Simulation summary

Mo$_{2}$WTa$_{2}$(100) surface (C2/m), 6.5 Å film by DFT-PBE => N(E) within ~0.2 eV of E$_{F}$ 1.234 states/eV per atom
BiSnCuAu (P3m1) by DFT-PBEsol => N(E) within ~0.2 eV of E$_{F}$ 0.451 states/eV per atom
TaVC$_{2}$(110) surface (P4/mmm), 4.4 Å film by DFT-PBEsol => N(E) within ~0.2 eV of E$_{F}$ 0.481 states/eV per atom
ThSbTe(100) surface (P4/nmm), 10.9 Å film by DFT-r2SCAN => N(E) within ~0.2 eV of E$_{F}$ 0.427 states/eV per atom
C11b AlCr$_{2}$(100) surface, 7.3 Å film by DFT (LDA) (remark: doubtful) => N(E) within ~0.2 eV of E$_{F}$ 1.174 states/eV per atom
CuSr$_{2}$O$_{3}$(010) surface (Immm), 3.9 Å film by DFT-PBE => N(E) within ~0.2 eV of E$_{F}$ 0.650 states/eV per atom
rock-salt CrN (Fm-3m) by DFT-PBEsol (remark: not the ground state) => N(E) within ~0.2 eV of E$_{F}$ 1.182 states/eV per atom, Fermi velocity averaged over the Fermi surface 2.459 10⁵ m/s, spin polarization ratio near the Fermi energy 57.41 %, maximum local spin moment 1.801 μB; vs observed: ordered moment 2.4 μB (for Cr, in the orthorhombic phase below the Néel point, by neutron diffraction)
Pd$_{2}$SiGe(001) surface (P2$_{1}$), 21.4 Å film by DFT-PBEsol => N(E) within ~0.2 eV of E$_{F}$ 0.357 states/eV per atom
TiHf$_{2}$C$_{3}$ (Immm) by WC => N(E) within ~0.2 eV of E$_{F}$ 0.146 states/eV per atom
NiGe, (001) film, about 9 Å thick, with Al for the outermost Ge by DFT-PBE (remark: doubtful) => N(E) within ~0.2 eV of E$_{F}$ 0.460 states/eV per atom
MoWTa(100) surface (I4mm), 9.5 Å film by DFT-PBEsol => N(E) within ~0.2 eV of E$_{F}$ 0.951 states/eV per atom
O1-CoO$_{2}$ (P-3m1), 2D sheet, 2 layers by PBE+D3(BJ) => N(E) within ~0.2 eV of E$_{F}$ 0.749 states/eV per atom, spin polarization ratio near the Fermi energy -79.65 %, maximum local spin moment 0.746 μB
TaC(11-20) surface (P6$_{3}$mc), 3.4 Å film by DFT-PBEsol (remark: doubtful: the average over energy may be far from the value at the Fermi level itself, and can even change the other way) => N(E) within ~0.2 eV of E$_{F}$ 0.355 states/eV per atom
YLa(11-20) surface (R3m), 7.4 Å film by DFT-PBE => N(E) within ~0.2 eV of E$_{F}$ 1.694 states/eV per atom
NbVC (P3m1), (11-20) surface, 6.0 Å film by DFT-PBEsol => N(E) within ~0.2 eV of E$_{F}$ 0.979 states/eV per atom
Al$_{2}$SbAs (P4mm) by PBE+D3(BJ) (remark: doubtful) => N(E) within ~0.2 eV of E$_{F}$ 0.116 states/eV per atom